Calculated properties

Formula & Symmetry & System & Functional & Result & measured \\
\hline
Zn₅SeTe₄ & I4̄, tetragonal & (1 0 0) face, 18.9 Å thick film & HSE06@PBE & EA 3.73 eV & - \\
ScCu2AlO4 & P-3m1 & neutral O vacancy (next to 1 Cu and 3 Sc), 32-atom cell & DFT (r2SCAN) & mean radial displacement of the defect's first coordination shell (positive outward) -0.107 Å; largest atomic shift in the host crystal 0.314 Å & - \\
alpha-Fe & - & - & DFT (PBE) & volume 11.3 Å3/atom & volume 11.64 Å³/atom (10 K, diffraction) \\
CdSnCl₄ & - & two-dimensional crystal & HSE06@PBE & EA 3.52 eV & - \\
Sc₂GaAl₃N₆ & C2/m, monoclinic & - & DFT (r2SCAN) & hole effective mass (harmonic mean over directions) 0.521 m0 & - \\
BiSbTe₃ & R3̄m, rhombohedral & two-dimensional crystal, N = 2 layers & PBE+D3(BJ) & cleavage energy 0.46 J m⁻² & - \\
NiSi & Pmmn, orthorhombic & neutral O at an interstitial site, supercell size: 32 atoms, chemical potential limit: Si-rich & DFT (r2SCAN) & defect formation enthalpy ΔHf 0.62 eV & - \\
1T-PtSe₂ & - & (0001) biaxial strain, ε∥ = -2% & PBE+D3(BJ) & length of lattice vector a 3.696 Å; lattice parameter c 4.961 Å & unstrained PtSe2 (Cd(OH)2 type, P-3m1): a = 3.728, c = 5.081 Å (293 K, X-ray powder diffraction) \\